Calculated properties

AgTlTe in Pnma ((001) plane strained biaxially by -0.8%) was studied in DFT (r2SCAN), where its lowest optical phonon at the zone centre (negative if imaginary) equals 23.15 cm⁻¹.
Within DFT-PBEsol, SrBa₂Zn₂Ga₂ in R3̄m is found to have an elastic constant C33 of 17.03 GPa, an elastic constant C44 of 4.57 GPa, a Poisson's ratio (Hill average) of 0.276, a longitudinal speed of sound in a polycrystal of 2.544 km/s, a transverse speed of sound in a polycrystal of 1.415 km/s and an elastic Debye temperature of 147.7 K.
Within r2SCAN+D4, AuCa in Cmcm is found to have a volume of 28 Å³ per atom.
Hf₄RhAu in P4/mmm was studied in HSEsol, where its density of states within about 0.4 eV of the Fermi level equals 0.437 states/eV per atom.
Experimentally, Ni2B (tetragonal, I4/mcm) has a formation enthalpy of -63.8 kJ/mol (298 K). Ni₂B in C2/m was studied in RPA@r2SCAN, where its formation energy equals -0.2 eV per atom.
Within DFT (r2SCAN), ordered AlAs₀.₂Sb₀.₈ in I4̄m2 is found to have a mean electron effective mass of 0.23 electron masses.
KLu₂FeS₆ in R3̄ was studied in DFT (r2SCAN), where its volume equals 24 Å³ per atom.
In the lab, unstrained PbO (P4/nmm) shows a smallest direct gap of 2.84 eV (300 K, optical absorption). alpha-PbO in P4/nmm (+3% biaxial strain in the (110) plane) was studied in hybrid DFT (HSE06), where its calculated smallest direct gap equals 3.055 eV.
K2Li2Cd2Se3S in C2 was studied in hybrid DFT (HSE06), where its calculated smallest direct gap equals 2.479 eV.
Within PBEsol+D3, SrCdBiF in P4/nmm is found to have a calculated band gap of 0.3 eV.
Within PET-OMAD-S (machine-learned potential), ordered Sr₀.₅Ca₀.₅CdSn in P3m1 is found to have an elastic constant C44 of 35.51 GPa, a Poisson's ratio (Hill average) of 0.221, a longitudinal speed of sound in a polycrystal of 3.726 km/s, a transverse speed of sound in a polycrystal of 2.230 km/s and an elastic Debye temperature of 245.8 K.
CrMo₂Ru₆Si₃ in Immm was studied in DFT-PBEsol, where its density of states within about 0.4 eV of the Fermi level equals 0.889 states/eV per atom, its spin polarisation near the Fermi level equals 15.23 % and its largest spin moment on one atom equals 2.111 μB.
Within SevenNet-l3i5 (machine-learned potential), SbGa₃N₃As in P3m1 (remark: doubtful: it relaxed to a cell whose proportions differ from the given one's by over 8%) is found to have a volume of 18 Å³ per atom.
Cs₂PbBr₄ in C2/m ((010) plane strained biaxially by +2%) was studied in DFT (LDA), where its calculated smallest direct gap equals 2.890 eV.
Within DFT-PBEsol, CdCuTeF in P4/nmm is found to have a density of states within about 0.2 eV of the Fermi level of 0.268 states/eV per atom, an elastic constant C11 of 104.9 GPa, an elastic constant C12 of 58.31 GPa, an elastic constant C13 of 49.33 GPa, an elastic constant C33 of 82.27 GPa and an elastic constant C44 of 6.65 GPa.
ordered Rb₀.₅Na₀.₅ZnP in P3̄m1 was studied in r2SCANh, where its volume equals 23 Å³ per atom.
Within DFT-PBEsol, NbRu₅Al₄ in P4/mmm is found to have an elastic constant C33 of 367.4 GPa, an elastic constant C44 of 114.5 GPa, a Poisson's ratio (Hill average) of 0.284, a longitudinal speed of sound in a polycrystal of 6.613 km/s, a transverse speed of sound in a polycrystal of 3.633 km/s and an elastic Debye temperature of 503.7 K.
Sr₂YScPt₄Zn₂ in C222 was studied in hybrid DFT (HSE06), where its bulk modulus equals 82 GPa.
MoSi2-type Ti₂Pd was studied in DFT-PBEsol, where its resistivity at 300 K equals 15 μΩ cm.
Within DFT-PBEsol, Co2RuSi2 in Fmmm is found to have a density of states within about 0.4 eV of the Fermi level of 1.147 states/eV per atom and a highest zone-centre vibration of the computed cell of 545.2 cm⁻¹.
Measurements on unstrained GaTe (C2/m) find a highest zone-centre phonon of 284 cm⁻¹ (Raman scattering). Within DFT-PBEsol, NaCl-type GaTe ((001) plane strained biaxially by +2.25%) (remark: without LO-TO splitting) is found to have a highest zone-center phonon frequency of 123 cm⁻¹.
Within hybrid DFT (HSE06), AgAl₂O₃Br in Cm is found to have a bulk modulus of 64 GPa.
TiSn₂ in Fddd was studied in optPBE-vdW, where its volume equals 22 Å³ per atom.
Within HSE06+D3, LaHBr2 in R3m (on the lattice of LaHCl2) is found to have a calculated band gap of 4.7 eV.